Task: estimate the r²SCAN result for KSO4 in No. 2.
Answer: average volume per atom 15.0 Å³ per atom
In experiments on it, the volume is 14.60 Å³/atom (diffraction).

Q: What does r²SCAN+SOC give for NbRh2Al3 in P4/mmm?
A: The average volume per atom is 14.4 Å³ per atom.

Q: What does PET-OMat-S (machine-learned potential) give for Ga3Cu2Sc in No. 191?
A: The average volume per atom is 15.9 Å³ per atom.

Task: estimate the PET-MAD-S 1.6 (machine-learned potential) result for Zn2Cd3STe4 in Cm.
Answer: average volume per atom 30.2 Å³ per atom

Q: What does r²SCAN+rVV10 give for Al2BN3 in No. 38?
A: The average volume per atom is 11.0 Å³ per atom.

Task: estimate the r²SCAN result for CrLaB4 in No. 65.
Answer: average volume per atom 11.0 Å³ per atom

Q: What does GAM give for Sr2BaTe3 in No. 15?
A: The average volume per atom is 42.1 Å³ per atom.

Task: estimate the r²SCAN result for Sn3Co2Y3 in No. 12.
Answer: average volume per atom 22.2 Å³ per atom

Task: estimate the PBEsol+D3(BJ) result for CsAsF4 in C2.
Answer: average volume per atom 19.7 Å³ per atom
When CsAsF4 (P21) is measured, the volume is 21.10 Å³/atom (diffraction).

Q: What does PET-OMAD-S (machine-learned potential) give for GaIr4Sc5 in No. 123?
A: The average volume per atom is 16.6 Å³ per atom.

Task: estimate the r²SCAN result for Cd3STe2 in Imm2.
Answer: average volume per atom 31.6 Å³ per atom

Task: estimate the PBEsol result for Fe8Si in No. 139 (remark: doubtful).
Answer: average volume per atom 10.1 Å³ per atom

Task: estimate the HSE06 result for Mo2AsP2 in No. 8.
Answer: average volume per atom 15.7 Å³ per atom

Task: estimate the r²SCAN result for CoAuNa2O4 in No. 38 (remark: not the ground state).
Answer: average volume per atom 13.9 Å³ per atom

Q: What does PBEsol give for LaBaNO in No. 29?
A: The average volume per atom is 22.9 Å³ per atom.

Task: estimate the r²SCAN result for BaRh3Zn2 in P6/mmm.
Answer: average volume per atom 18.1 Å³ per atom

Q: What does HSE06 give for Ba4N2HBr in No. 166?
A: The average volume per atom is 26.6 Å³ per atom.

Q: What does SevenNet-0 (machine-learned potential) give for Y5TeSe5 in No. 12?
A: The average volume per atom is 27.0 Å³ per atom.

Q: What does PET-OMAD-S (machine-learned potential) give for VTi4Ge3 in No. 140?
A: The average volume per atom is 15.0 Å³ per atom.

Task: estimate the PBEsol result for body-centered cubic Au.
Answer: average volume per atom 17.0 Å³ per atom
When Au (Fm-3m) is measured, the volume is 16.88 Å³/atom (293 K, diffraction).

Q: What does LDA give for Bi3InSSeTe4 in No. 8?
A: The average volume per atom is 29.7 Å³ per atom.

Q: What does PBEsol give for Ni2PdAu3Zn6 in I4mm?
A: The average volume per atom is 13.8 Å³ per atom.

Q: What does PBEsol give for Cu4Co3 in No. 146?
A: The average volume per atom is 10.9 Å³ per atom.

Task: estimate the HSE06 result for Cu3ZnMg2Sr2Si4 in No. 8.
Answer: average volume per atom 18.9 Å³ per atom

Task: estimate the rVV10 result for Mo3WTaS10 in No. 8.
Answer: average volume per atom 18.7 Å³ per atom

Q: What does HSE12s give for ordered LaAl0.5Ga0.5 in No. 63?
A: The average volume per atom is 26.2 Å³ per atom.

Q: What does rev-vdW-DF2 give for Ti2Te2P in R-3m?
A: The average volume per atom is 21.7 Å³ per atom.

Q: What does r²SCAN give for AgBr3 in No. 166?
A: The average volume per atom is 31.3 Å³ per atom.

Q: What does PET-MAD-S 1.6 (machine-learned potential) give for chalcopyrite SnCdSb2?
A: The average volume per atom is 34.9 Å³ per atom.

Task: estimate the r²SCAN result for Sc3FeC4 in Immm.
Answer: average volume per atom 11.2 Å³ per atom
In experiments on it, the volume is 11.16 Å³/atom (293 K, diffraction).

Q: What does HSE06 give for Hg2CdPbSe4 in No. 121?
A: The average volume per atom is 31.8 Å³ per atom.

Task: estimate the PBEsol result for LaTlSSe in R3m.
Answer: average volume per atom 29.4 Å³ per atom